Calculated properties

crystal	symmetry	functional	result	measured
Mg2BaO3	Immm	HSE06	calculated energy gap 4.7 eV	-
Ba2WO5	Pnma	HSE06	calculated lowest direct bandgap 4.32 eV	band gap 3.9 eV (powder, UV-vis diffuse reflectance)
CdRe8Ce8Ca7H48	F-43m	r²SCAN+U	bulk modulus 74 GPa	-
Ga2Sb2Te5	P-3m1	LDA	cell volume per atom 28 Å^3/atom	-
Cu3SrSb2	C2/m	r2SCAN	cell volume per atom 21 Å^3/atom	-
Zr15Y16SiO56	R-3m	r2SCAN	cell volume per atom 13 Å^3/atom	-
(110) NaGe2N3 surface	Cmc2_1	r²SCAN+rVV10	EA (semi-local DFT) 1.97 eV; semilocal ionization energy 5.07 eV	-
alpha-gallium germanium telluride	-	the RPA on parting layers (on PBEsol's orbitals, with r²SCAN+D4's spacing and relaxation)	exfoliation energy in the random phase approximation 14.4 meV/Å²	-